full-Heusler Cu2MnSn: calculated and measured properties

### Volume
| source | value | notes |
|---|---|---|
| GGA-PBEsol | 14.34 Å³/atom | calculated |
| GGA-PBE | 15.18 Å³/atom | calculated |
| r²SCAN | 14.9 Å³/atom | calculated |
| r2SCAN+rVV10 | 14.69 Å³/atom | calculated |
| expt. | 14.72 Å³/atom | diffraction |

### Net moment
| source | value | notes |
|---|---|---|
| r²SCAN | 1.035 μB/atom | calculated |
| r2SCAN+rVV10 | 1.03 μB/atom | calculated |
| GGA-PBE | 0.978 μB/atom | calculated |
| GGA-PBEsol | 0.95 μB/atom | calculated |
| expt. | 1.02 μB | saturation moment per atom |